1. NbLi₃O₄ [No. 12]: AM05 volume 9.4 Å3/atom [experiment: volume 9.48 Å³/atom (300 K, diffraction)]
2. RuCaO₄ [No. 141], -3% biaxial strain in the (001) plane, other dimensions held: PBEsol+DMFT highest long-lived on-site d-electron moment in the paramagnetic (PM) phase 1.245 μB, maximum short-time (τ = 0) d-shell moment 1.938 μB
3. bcc Sn [Im-3m], at 4.5 GPa: HSE03 density of states N(E) averaged over approximately E_F ± 0.2 eV 0.497 states/eV per atom, Fermi velocity averaged over the Fermi surface 17.18 10⁵ m/s
4. CdMg₂Te₃ [No. 139]: DFT-LDA density of states N(E) averaged over approximately E_F ± 0.2 eV 0.269 states/eV per atom
5. C32H34N2O2S2 [P-1], at 4.5 GPa: HSE06+D3(BJ) calculated smallest valence-to-conduction band gap at the same k-point 1.629 eV
6. NiBa₄SbO₈ [No. 65]: HSE06 hybrid DFT total magnetic moment per atom 0.07 μB/atom
7. AlIn₄PAs₄ [No. 8], -1% biaxial strain in the (001) plane: HSE06 hybrid DFT calculated smallest valence-to-conduction band gap at the same k-point 0.990 eV
8. AgMnSe2 [R3m]: SevenNet-l3i5 (machine-learned potential) (remark: without LO-TO splitting) highest Γ-point phonon frequency 202 cm-1